With DFT-LDA, we obtain for a neutral Se-site vacancy (V_Se) (site 1 of 6) in Hf4SSe6Te [Pm, monoclinic] (24-atom supercell, referenced to the pure elements) (remark: doubtful: it includes the strain energy of another functional's geometry) a defect formation energy of 4.0 eV.
Calculations on WTaS3Se [Pm, monoclinic] with PBE+D3(BJ) yield a volume of 19 Å³/atom.
With DFT (PBEsol), we obtain for a (100) slab of β-InGaO3 (slab thickness = 6.4 Å) an ionization energy of 6.8 eV.
Calculations on a neutral Al-site vacancy (V_Al) in MoSi2-type OsAl2 (27-atom supercell at -1.6% equibiaxial strain parallel to (001), Os-rich growth conditions) with DFT (PBE) yield a defect formation energy of 2.3 eV.
With revPBE, we obtain for Al4SbAs3 [P-43m] a mean electron mass of 0.14 m_e.
With WC, we obtain for a neutral H interstitial defect (H_i) in MgZnAl4O8 [F-43m, cubic] (supercell size: 28 atoms) a net spin moment of the cell of 1 μB and a largest spin moment on one atom of 0.571 μB.
With DFT (PBEsol), we obtain for a 2D form of SnZrS4 (remark: doubtful: the gap is so narrow that the bands may be inverted) a hole mass (harmonic mean over directions) of 0.320 m_e.
Calculations on HfTi2ZrO8 [Amm2] with DFT (PBEsol) yield a volume of 10 Å³/atom.
With DFT-LDA, we obtain for a Rb-on-Cs substitution (Rb_Cs) in tetragonal cesium superoxide (1 out of 8) (remark: doubtful: it includes the strain energy of another functional's geometry) a substitution energy of 0.1 eV.
Calculations on a neutral Si interstitial (Si_i) in ordered Si0.5Ge0.5 [Cm, monoclinic] (supercell size: 36 atoms) with DFT (PBE) yield a theoretical widest gap near the Fermi level of 0.256 eV and a theoretical gap between filled and empty levels of 0.000 eV. Measurements on Si0.5Ge0.5 (alloy, amorphous) find an optical gap of 1.45 eV (film, hydrogenated a-Si,Ge:H, about 50 at.% Ge, glow discharge, Tauc plot).
With DFT (PBE), we obtain for a (110) slab of rock-salt titanium monocarbide (slab thickness = 12.3 Å) a density of states within about 0.2 eV of the Fermi level of 0.362 states/eV per atom.
With r2SCAN meta-GGA, we obtain for the (100) surface of HfNiSi2 [Pmn21] (5.7 Å film) (remark: doubtful: it includes the strain energy of another functional's geometry) a surface energy of 1.5 J/m2.
Calculations on RuFe [Pm-3m, cubic] with LDA (VWN) yield a net moment of 1.4 μB/atom.
Calculations on a (001) slab of nickel germanide (NiGe) (thickness ~9 Å, Al replacing the outermost Ge atoms) with DFT (PBE) yield a mean distance to the nearest neighbour of 2.349 Å, a height between the outermost atoms of 7.167 Å and a distance from a replaced site to the nearest atom of the rest of the film of 2.337 Å.
Calculations on the (100) surface of Si5C [I-4m2] (5.4 Å film, hydrogen-capped) with r²SCAN+rVV10 yield an electron affinity of 3.8 eV.
With DFT (PBEsol), we obtain for Ta6C2N [P312, trigonal] an energy of formation of -0.8 eV/atom.
Calculations on Ge substituting for P in hexagonal Li3P [P63/mmc] (under +2% of biaxial strain in the (0001) plane, 12.5% Ge) with DFT-LDA (remark: doubtful) yield a net spin moment of the cell of 0.067 μB and a largest spin moment on one atom of 0.008 μB.
Calculations on Br substituting for Se in In4SeS3 [Pm] (1 in 4) with r2SCAN meta-GGA yield a substitution energy of 0.6 eV.
With DFT (PBE), we obtain for Mg14SiGeN12 [I222, orthorhombic] a hole mass (harmonic mean over directions) of 1.216 m_e and an energy of mixing from Mg7SiN6 and Mg7GeN6 in the Ibam structure of 1.919 meV/atom.
Calculations on HfSnS4 [P2/m, monoclinic] with PET-OMat-S+D3(BJ) (machine-learned potential) yield a highest zone-centre vibration of the computed cell of 327.1 cm⁻¹ and an energy of mixing from HfS2 and SnS2 in the P-3m1 structure of 55.75 meV/atom.
Calculations on the (11-20) surface of Sc2In [P63/mmc] (7.5 Å film) with MACE-MPA-0 (machine-learned potential) yield a surface energy of 1.1 J/m2.
Calculations on a neutral Cu-site vacancy (V_Cu) in Cu2CdO4 [I4_1/amd, tetragonal] (28-atom supercell, referenced to the pure elements) with DFT-LDA yield a defect formation energy of 4.9 eV.
With DFT (PBE), we obtain for Fe3CoPdNi [Amm2, orthorhombic] a lattice constant a of 3.601 Å, a lattice constant b of 3.723 Å and a lattice constant c of 10.93 Å.
Calculations on As substituting for P in BaCd2P2 [P-3m1] (1 in 12) with DFT (PBE) yield a theoretical widest gap near the Fermi level of 0.751 eV and a theoretical gap between filled and empty levels of 0.751 eV. In the lab, undoped BaCd2P2 (P-3m1) shows a band gap of 1.51 eV (extrapolated with Varshni's formula, for 0 K, by photoluminescence).
With DFT-LDA, we obtain for a (001) slab of Ni2Cu2Al3 [C2/m, monoclinic] (slab thickness = 17.6 Å) a work function of 4.7 eV.
With rev-vdW-DF2, we obtain for a 2D form of HfSeTe [P3m1, trigonal] (4-layer-thick film) a density of states within about 0.2 eV of the Fermi level of 0.197 states/eV per atom.
Calculations on CdGeSe2 [R3m, rhombohedral] with rev-vdW-DF2 yield a volume of 28 Å³/atom.
With DFT (PBE), we obtain for the (110) surface of Nb4PBr [P4mm] (7.1 Å film) a mean distance to the nearest neighbour of 2.597 Å, a distance between the film's outermost nuclei of 6.339 Å and a shortest distance between two atoms of 2.444 Å.
With DFT (PBEsol), we obtain for a (110) slab of fcc palladium (slab thickness = 5.5 Å) a density of states within about 0.2 eV of the Fermi level of 2.238 states/eV per atom.
With BLYP, we obtain for the (001) surface of CrTe [Fm-3m] (8.6 Å film) (remark: doubtful: it includes the strain energy of another functional's geometry) a surface energy of 0.1 J/m2.
Calculations on a (001) slab of Sr2HfZrO6 [P2_1/c, monoclinic] (slab thickness = 11.7 Å) with DFT (PBE) yield a surface energy of 1.2 J/m2.
Calculations on MgAu2TiGe2 [R3m, rhombohedral] with DFT (PBEsol) yield a lattice constant a of 4.293 Å, a lattice constant c of 21.27 Å, a density of 8.970 g/cm³, a mean distance to the nearest neighbour of 2.613 Å and a shortest distance between two atoms of 2.591 Å.